We ran DFT-PBE on Ni4GeSi3 (space group R3) and found that its unit-cell edge length a is 6.438 Å, its unit-cell parameter c is 8.018 Å, its ρ is 6.779 g/cm^3, its average distance from each atom to its closest neighbor is 2.388 Å, its minimum first-shell coordination distance d_min of Ge is 2.454 Å and its longest Ge–neighbour distance in the first coordination sphere is 2.500 Å.
We ran SevenNet-l3i5 (machine-learned potential) on Zn3Ru2 (space group P4_132) and found that its V/N is 14.3 Å³/atom.
When HgS (space group P63mc) (+2% uniaxial strain along [11-20]) is calculated with DFT-PBEsol, the ⟨ε_⊥⟩ is -0.759 %.
We ran DFT-PBE on PtAl2 (space group I4/mmm) (-1% equibiaxial strain in (001)) and found that its density of states within about 0.2 eV of the Fermi energy is 0.236 states/eV per atom, its average v_F is 9.647 10⁵ m/s, its energy relative to the unstrained structure is 2.746 meV/atom and its half-trace of the in-plane stress tensor (compression negative) is -2.918 GPa.
We ran DFT-PBEsol on perovskite SrVO3 (ferromagnetic order) and found that its unit-cell edge length a is 3.812 Å, its ρ is 5.591 g/cm^3 and its average distance from each atom to its closest neighbor is 2.064 Å. Experimentally, SrVO3 (cubic perovskite, Pm-3m) has a = 3.842 Å (powder X-ray diffraction).
When Mg4SeTe3 (space group P-4m2) (+0.75% biaxial strain in the (100) plane) is calculated with DFT-PBEsol, the energy relative to the unstrained structure is 0.627 meV/atom and the half-trace of the in-plane stress tensor (compression negative) is 0.443 GPa.
We ran SevenNet-l3i5 (machine-learned potential) on Co2Mg11 (space group I-43m) and found that its lowest zone-center optical phonon frequency (negative if imaginary) is 69.90 cm-1.
When Ba2ZrTiO6 (space group Fm-3m) (-1% strain applied along the [111] axis) is calculated with DFT-PBE (remark: doubtful: the result may have an error that comes from the set-up or the analysis), the electron effective mass is 0.63 m₀.
When LuScTi2O7 (space group C2/c) is calculated with DFT-PBEsol (remark: doubtful), the electron effective mass is 3.69 m₀.
When In2Ga2P3Sb (space group Amm2) is calculated with DFT-PBE, the ρ is 4.690 g/cm^3, the average distance from each atom to its closest neighbor is 2.495 Å, the unit-cell edge length a is 4.179 Å, the lattice parameter b is 8.309 Å, the unit-cell parameter c is 11.90 Å and the average of the 4 shortest interatomic distances from the P site is 2.527 Å.
We ran DFT-PBEsol on 4H-Si (space group P63/mmc) and found that its ρ is 2.326 g/cm^3, its average distance from each atom to its closest neighbor is 2.350 Å, its unit-cell edge length a is 3.835 Å, its unit-cell parameter c is 12.59 Å and its average of the 4 shortest interatomic distances from the Si site is 2.353 Å. When Si (P63/mmc) is measured, a = 3.837, c = 12.586 Å (4-layer polytype, synchrotron X-ray diffraction). When Si (Fd-3m) is measured, the density is 2.33 g/cm³ (bulk).
We ran DFT-PBE on Mn3BiO8 (space group R-3m) and found that its unit-cell edge length a is 5.718 Å, its unit-cell parameter c is 16.61 Å, its ρ is 5.315 g/cm^3 and its average distance from each atom to its closest neighbor is 1.946 Å.